DFT results

r²SCAN predicts that triclinic YInAl6O12 (P1, No. 1) (remark: doubtful) has a directional harmonic mean hole mass ⟨1/mh*⟩⁻¹ of 3.361 m_e.
r²SCAN gives the (010) surface of MnP-type PdGe (Pnma) (3.6 Å film) a N(E) within ~0.4 eV of EF of 0.488 states/eV per atom.
GGA-PBEsol predicts that monoclinic Pd3PtGe2Si2 (Pm, No. 6) has a formation energy of -0.58 eV/atom.
MACE-MPA-0+D3(BJ) (machine-learned potential) predicts that monoclinic Lu4S5O (C2, No. 5) has an incompressibility of 88 GPa.
LDA gives Sb substituting for Si (next to 3 C and 1 Si) in Ge3Si3C2 (R3m) (1 in 12) a N(E) within ~0.4 eV of EF of 0.151 states/eV per atom.
HSE06 predicts that the (111) surface of Ba2Si (Fm-3m) (9.3 Å film) has a calculated energy band gap of 0.53 eV.
r²SCAN predicts that the orthorhombic HfTiGe2Si2(110) surface (F222, No. 22) (10.7 Å slab) has a nearest-neighbor distance averaged over all atoms of 2.555 Å, a vertical distance between the film's topmost and bottommost nuclei of 10.23 Å and a shortest nearest-neighbor distance of 2.396 Å.
HSE06@PBE gives hexagonal molybdenum ditelluride a calculated energy band gap of 1.13 eV. When it is measured, the band gap is 0.88 eV (2H, 300 K, infrared measurement at ambient conditions).
r²SCAN gives the S_P defect (next to 6 Os and 3 Zr) in trigonal ZrOsP (P31m, No. 157) (1 of 9 replaced) (remark: doubtful: the average over energy may be far from the value at the Fermi level itself, and can even change the other way) a N(E) within ~0.4 eV of EF of 0.436 states/eV per atom.
r²SCAN gives monoclinic ScIn3O6 (Pc, No. 7) a formation energy of -2.32 eV/atom.
GGA-PBE gives a (10-10) slab of rhombohedral sodium indate (NaInO2) (R-3m, No. 166) (5.7 Å slab) a surface energy per unit area of 1.43 J/m2.
HSE06@PBE gives the wurtzite gallium nitride(10-10) surface (P63mc, No. 186) (11.0 Å slab) a CBM depth below vacuum of 3.67 eV. When the (10-10) surface of GaN (P63mc) is measured, the electron affinity is 4.06 eV ((10-10) face, scanning tunnelling spectroscopy in vacuum).
LDA gives the alpha-cobalt(0001) surface (P63/mmc, No. 194) (11.9 Å slab) a calculated energy band gap of 0.00 eV. Experiment gives bulk Co (P63/mmc) a band gap of 0 eV (a metal, no gap).
GGA-PBE gives orthorhombic barium titanate (BaTiO3) (Amm2, No. 38) an a of 3.977 Å, a b of 5.798 Å and a unit cell dimension c of 5.851 Å. In experiments on BaTiO3 (Amm2), a = 3.99, b = 5.669, c = 5.682 Å (diffraction, on the paper's own axes).
SevenNet-0 (machine-learned potential) gives trigonal Cd8SeS3Te4 (P3m1, No. 156) an average volume per atom of 31.6 Å³/atom.
GGA-PBEsol predicts that the orthorhombic Mg2CdZn2Te5(010) surface (Imm2, No. 44) (8.9 Å slab) has a surface energy per unit area of 0.32 J/m2.
r²SCAN predicts that rhombohedral Ta2BP (R-3m, No. 166) has a N(E) within ~0.2 eV of EF of 0.357 states/eV per atom and a Fermi velocity averaged over the Fermi surface of 4.693 10⁵ m/s.
GGA-PBEsol predicts that the (110) surface of Pb3S2Se (I4/mmm) (12.0 Å film) has a surface energy per unit area of 0.22 J/m2.
PET-OMat-S (machine-learned potential) predicts that tetragonal diindium pentatelluride (In2Te5) (I4/m, No. 87) has an average volume per atom of 36.9 Å³/atom. As measured, In2Te5 (C2/c) has a volume of 35.19 Å³/atom (diffraction).
r²SCAN predicts that the P_O defect in cubic magnesium oxide (MgO) (Fm-3m, No. 225) (1 of 16 replaced) has a total magnetization of the cell of 1 μB and a maximum local spin moment of 0.316 μB.
GGA-PBE gives the (11-20) surface of CoAg (P-6m2) (5.4 Å film) a net magnetization of 0.89 μB per atom.
GGA-PBEsol predicts that WC-type niobium nitride (remark: doubtful: it includes the strain energy of another functional's geometry) has a formation energy of -1.34 eV/atom. Experimentally, NbN (phase not stated) has a formation enthalpy of -235.1 kJ/mol (298 K).
GGA-PBE gives the (010) surface of Mg2CdO3 (Immm) (9.0 Å film) a CBM depth below vacuum of 3.27 eV.
GGA-PBEsol predicts that cubic Li6CdBr8 (Fm-3m, No. 225) has a formation energy of -1.53 eV/atom.